compound & symmetry & system & measured & theory & remark & result \\
\hline
TaAu & Pmma, No. 51 & - & - & DFT-r2SCAN & - & volume 17 Å³/atom \\
RbCdIrBr$_4$Cl$_2$ & C2, No. 5 & - & - & PET-MAD-S 1.6 (machine-learned potential) & - & energy of formation -1.2 eV/atom \\
NiAlGe & F$\bar{4}$3m, No. 216 & P = 12 GPa & - & DFT (LDA) & - & density of states within about 0.2 eV of the Fermi level 0.309 states/eV per atom; mean Fermi velocity 9.443 10⁵ m/s \\
Hf$_2$SnAs$_3$ & P$\bar{4}$m2, No. 115 & using the Hf$_2$GeAs$_3$ cell parameters & - & DFT-r2SCAN & - & mean distance to the nearest neighbour 2.698 Å; mean distance from the Sn site to its 8 nearest neighbours 2.779 Å \\
Sr$_3$NF$_3$ & Pm$\bar{3}$m, No. 221 & - & - & DFT (LDA) & - & volume 18 Å³/atom \\
Sc$_2$Se$_2$Te & Immm, No. 71 & - & - & DFT-r2SCAN & - & energy of formation -1.8 eV/atom \\
Zr$_4$GaSnC$_2$ & P$\bar{6}$m2, No. 187 & - & - & DFT-r2SCAN & - & energy of formation -0.9 eV/atom \\
Cd$_4$MgZnSe$_5$Te & Cm, No. 8 & biaxial ε$_∥$ = -3%, (001) plane & - & DFT-HSE06 & - & calculated smallest direct gap 1.573 eV; energy relative to the unstrained cell 11.20 meV/atom; mean in-plane stress, positive in tension -2.134 GPa \\
TaAgPtNi & I$\bar{4}$m2, No. 119 & - & - & DFT-r2SCAN & - & volume 15 Å³/atom \\
Cu$_2$Sc$_2$STe$_3$ & C2, No. 5 & biaxial ε$_∥$ = +0.5%, (100) plane & - & DFT-r2SCAN & - & calculated band gap 0.0 eV \\
Na$_3$In$_3$SeS$_5$ & P31m, No. 157 & - & - & DFT-HSE06 & without LO-TO splitting & top optical phonon 284 cm-1 \\
LuNi$_3$Cu$_2$ & P6/mmm, No. 191 & - & - & DFT-HSE06 & - & density of states within about 0.4 eV of the Fermi level 0.446 states/eV per atom; highest zone-centre vibration of the computed cell 329.9 cm⁻¹ \\
B2 NiMn & - & uniaxial [110] strain of -0.8% & - & DFT-PBEsol & - & lowest optical phonon at the zone centre (negative if imaginary) 256.6 cm⁻¹ \\
2H-WS$_2$ & P6$_3$/mmc, No. 194 & uniaxial [11$\bar{2}$0] strain of +1.5% & unstrained WS2 (P63/mmc): volume 17.68 Å³/atom (diffraction) & r2SCAN+D3(BJ) & - & volume 18 Å³/atom \\
Na$_3$SeO$_4$F & P$\bar{4}$3m, No. 215 & - & - & DFT-HSE06 & - & volume 14 Å³/atom \\
Cd$_4$Hg$_2$STe$_5$ & P3m1, No. 156 & biaxial ε$_∥$ = -1%, (0001) plane & - & DFT-PBEsol & without LO-TO splitting & top optical phonon 261 cm-1 \\
Co$_2$SnPb$_3$ & Fmm2, No. 42 & - & - & WC & doubtful: it includes the strain energy of another functional's geometry & energy of mixing from CoSn2 and CoPb2 in the I4/mcm structure 16.15 meV/atom \\
InGaS2 & P21/m & +0.8% biaxial strain in the (010) plane & - & DFT-r2SCAN & - & volume 29 Å³/atom \\
Cs$_5$H$_4$F & R$\bar{3}$m, No. 166 & - & - & Hartree-Fock & - & calculated band gap 9.6 eV \\
L12 Pt$_3$Sn & Pm$\bar{3}$m, No. 221 & biaxial ε$_∥$ = +1%, (001) plane & - & DFT-PBEsol & - & lowest optical phonon at the zone centre (negative if imaginary) 83.77 cm⁻¹ \\
CsAg$_2$YCl$_6$ & R$\bar{3}$, No. 148 & - & - & DFT-r2SCAN & - & static permittivity 6 \\
Li$_7$TaO$_6$ & R3, No. 146 & uniaxial [0001] strain of -2.4% & - & PET-MAD-S 1.6+D3(BJ) (machine-learned potential) & - & energy relative to the unstrained cell 2.686 meV/atom; uniaxial stress, positive in tension -3.937 GPa \\
ScGaN2 & R-3m & +1.6% uniaxial strain along [11-20] & - & DFT-r2SCAN & - & calculated smallest direct gap 3.230 eV \\
NbAgCo$_3$Ni & R3m, No. 160 & - & - & BEEF-vdW & doubtful & energy of mixing from NbAgCo4 and NbAgNi4 in the F-43m structure 5.004 meV/atom \\
SnBr2 & C2/m & at 8 GPa & SnBr2 (Pnma) at ambient pressure: band gap 3.4 eV (powder, 300 K, diffuse reflectance) & DFT (LDA) & - & calculated band gap 0.8 eV \\
In$_3$GaSe$_2$S$_2$ & R3m, No. 160 & uniaxial [11$\bar{2}$0] strain of +1.5% & - & r2SCAN+D3(BJ) & - & mean transverse strain -0.412 % \\
AgAlSSe & I2$_1$2$_1$2$_1$, No. 24 & - & - & DFT-PBEsol & - & elastic Debye temperature 199.8 K \\
Pt$_2$ZnGa$_2$ & P$\bar{3}$m1, No. 164 & - & - & DFT-r2SCAN & - & calculated band gap 0.0 eV \\
Zn$_2$InAl$_2$ & I4/mmm, No. 139 & - & - & DFT-r2SCAN & - & resistivity times mean free path, ρλ (along c) 21.07 10⁻¹⁶ Ω m² \\
TaVSi4 & Cm & - & - & DFT-PBEsol & - & volume 15 Å³/atom \\
B$_4$N$_2$PAs & R3m, No. 160 & - & - & PET-MAD-S 1.6 (machine-learned potential) & - & bulk modulus 211 GPa \\
Ta3Mo2WB6 & C2 & - & - & MS0 & - & density of states within about 0.4 eV of the Fermi level 0.329 states/eV per atom \\